Calculated properties

Sc4In3N7 (Imm2), As substituting for N (site 3 of 7), 1 in 14 by PBEsol → theoretical widest DOS gap near the Fermi level E_F 0.295 eV, theoretical E_gap (HOMO-LUMO) 0.295 eV
Zn4As2Se (Cmcm), Ge substituting for As (6-fold site), 1 in 8 by HSE06 → theoretical widest DOS gap near the Fermi level E_F 0.761 eV, theoretical E_gap (HOMO-LUMO) 0.000 eV
BaCaBiBr (R-3m, No. 166) by SCAN+rVV10 → theoretical widest DOS gap near the Fermi level E_F 2.082 eV, theoretical E_gap (HOMO-LUMO) 2.082 eV
ordered CuGa0.5Al0.5O2 (Pmma, No. 51), neutral vacancy on the gallium sublattice, 32-atom simulation cell by CAM-B3LYP → theoretical widest DOS gap near the Fermi level E_F 1.729 eV, theoretical E_gap (HOMO-LUMO) 0.000 eV, total magnetic moment per cell 3 Bohr magnetons, largest atomic spin magnetic moment 0.303 Bohr magnetons [measured: undoped CuGa0.5Al0.5O2 (alloy, R-3m): band gap 2.84 eV (optical absorption)]
Ti2Fe3Sb2 (R3m, No. 160) by r2SCAN+rVV10 → theoretical widest DOS gap near the Fermi level E_F 0.896 eV, theoretical E_gap (HOMO-LUMO) 0.896 eV
AuAgF6 (P312, No. 149), copper atom occupying a silver lattice site, 1-in-6 replacement by HSE06 → theoretical widest DOS gap near the Fermi level E_F 1.468 eV, theoretical E_gap (HOMO-LUMO) 1.468 eV
beta-gallium(II) sulfide (P63/mmc, No. 194) by HSE06+D3(BJ) → theoretical widest DOS gap near the Fermi level E_F 2.393 eV, theoretical E_gap (HOMO-LUMO) 2.393 eV [measured: band gap 2.5 eV]
InNH5OF4 (P-1, No. 2), neutral vacancy on the fluorine sublattice (site 4 of 4), 24-atom simulation cell by LDA (remark: doubtful: the moment doesn't fit the electron count, so bands are partly filled on this k-mesh) → theoretical widest DOS gap near the Fermi level E_F 3.236 eV, theoretical E_gap (HOMO-LUMO) 0.000 eV
BiTeO4 (Cc, No. 9), neutral vacancy on the oxygen sublattice (site 8 of 8), 24-atom simulation cell by GW (G₀W₀@PBEsol) → theoretical widest DOS gap near the Fermi level E_F 2.904 eV, theoretical E_gap (HOMO-LUMO) 2.904 eV
InGa5PAs5 (Pm, No. 6), aluminum atom occupying a gallium lattice site (site 4 of 5), 1-in-10 replacement by r2SCAN+D3(BJ) → theoretical widest DOS gap near the Fermi level E_F 1.101 eV, theoretical E_gap (HOMO-LUMO) 1.101 eV
KYRuH6 (F-43m), neutral H interstitial, 36-atom cell by mBEEF → theoretical widest DOS gap near the Fermi level E_F 2.495 eV, theoretical E_gap (HOMO-LUMO) 0.000 eV
ordered Cd0.5Hg0.5S0.25Se0.75 (Pm, No. 6) by HSE06 → theoretical widest DOS gap near the Fermi level E_F 0.643 eV, theoretical E_gap (HOMO-LUMO) 0.643 eV